crystal & symmetry & system & method & remark & result & expt. \\
\hline
InGaSTe & Pm & +2% biaxial strain in the (001) plane & hybrid DFT (HSE06) & - & calculated E$_{g}$^dir 1.824 eV & - \\
Ba$_{4}$Sn$_{3}$O$_{10}$ & I4/mmm, #139 & - & hybrid DFT (HSE06) & - & calculated E$_{g}$^dir 3.426 eV & - \\
K$_{2}$AlF$_{5}$ (potassium pentafluoroaluminate) & P4/mmm, #123 & - & sX-LDA & - & calculated E$_{g}$^dir 9.279 eV & - \\
AgAlTe$_{2}$ (silver aluminum telluride) & I$\bar{4}$2d, #122 & -1.6% uniaxial deformation along [110] & WC & - & calculated E$_{g}$^dir 1.071 eV & unstrained AgAlTe2 (chalcopyrite, I-42d): band gap 2.27 eV (300 K) \\
ordered GaP$_{0.25}$As$_{0.25}$Sb$_{0.5}$ & Pmm2, #25 & - & hybrid DFT (HSE06) & - & calculated E$_{g}$^dir 0.695 eV & - \\
CaLa$_{2}$ZrO$_{6}$ & R$\bar{3}$, #148 & - & HISS & - & calculated E$_{g}$^dir 6.791 eV; harmonic mean of the directional hole effective masses 1.720 m_0 & - \\
ordered Ba$_{2}$GeSe$_{0.5}$S$_{3.5}$ & P1, #1 & fixed Ba$_{4}$Si$_{2}$SeS$_{7}$ cell & SCAN & - & calculated E$_{g}$^dir 2.550 eV & - \\
ordered Mg$_{0.75}$Zn$_{0.25}$O & Cmmm, #65 & at 6 GPa & hybrid DFT (HSE06) & - & calculated E$_{g}$^dir 5.618 eV & - \\
MgZn$_{2}$Se$_{2}$Te & P3m1, #156 & - & PBEsol+D3(BJ) & - & calculated E$_{g}$^dir 0.405 eV & - \\
K$_{3}$P (potassium phosphide) & P6$_{3}$/mmc, #194 & +2.4% equibiaxial strain in (0001) & vdW-DF-cx & - & calculated E$_{g}$^dir 0.303 eV & - \\
monoclinic AlNbO4 & C2/m & -1% biaxial strain in the (001) plane & revPBE0 & - & calculated E$_{g}$^dir 6.161 eV & - \\
NaAl$_{2}$S$_{3}$I & Cm, #8 & - & r²SCAN+rVV10 & - & calculated E$_{g}$^dir 2.918 eV & - \\
Ba2AgCuAs2 & P-6m2 & - & hybrid DFT (HSE06) & - & calculated E$_{g}$^dir 0.702 eV & - \\
Bi$_{4}$P$_{2}$Se$_{3}$ & P$\bar{3}$m1, #164 & - & HSE06+D3 & - & calculated E$_{g}$^dir 0.722 eV & - \\
NaNbO$_{3}$ (sodium niobate) & P4mm, #99 & - & AM05 & - & calculated E$_{g}$^dir 2.572 eV & NaNbO3 (Pbcm): smallest direct gap 4.45 eV (295 K, spectroscopic ellipsometry) \\
Ba2La2Ag2SeS5 & Cm & - & r²SCAN+D4 & - & calculated E$_{g}$^dir 1.614 eV & - \\
CuPt-ordered InAlP2 & R3m & -1% uniaxial strain along [0001] & PBEsol0 & - & calculated E$_{g}$^dir 3.079 eV & Al0.5In0.5P (alloy, F-43m): smallest direct gap 2.69 eV (film, 5 K) \\
PbZnSSe & P3m1, #156 & - & hybrid DFT (HSE06) & - & calculated E$_{g}$^dir 2.025 eV & - \\
InSbO3 & R3m & at 1.5 GPa & SG4 & - & calculated E$_{g}$^dir 3.615 eV & - \\
trigonal K2RbBr3 & P-3m1 & at the lattice parameters of RbK2I3 & hybrid DFT (HSE06) & - & calculated E$_{g}$^dir 4.977 eV & - \\
AuAlS$_{2}$ & R$\bar{3}$m, #166 & - & rev-vdW-DF2 & - & calculated E$_{g}$^dir 2.119 eV & - \\
ThNBr (thorium nitride bromide) & P4/nmm, #129 & under biaxial strain of -1.5% in the (001) plane, other dimensions fixed & hybrid DFT (HSE06) & doubtful: it relaxed to a cell whose proportions differ from the given one's by over 8% & calculated E$_{g}$^dir 4.078 eV; strain energy E$_{s}$ 6.539 meV/atom; average in-plane stress (σ$_{xx}$ + σ$_{yy}$)/2 (tensile > 0) -2.987 GPa & - \\
thortveitite-type Sc2Ge2O7 & C2/m & - & hybrid DFT (HSE06) & - & calculated E$_{g}$^dir 6.363 eV & - \\
ordered Mg$_{0.5}$Cd$_{0.5}$O & R$\bar{3}$m, #166 & - & r²SCAN+D4 & - & calculated E$_{g}$^dir 2.555 eV & - \\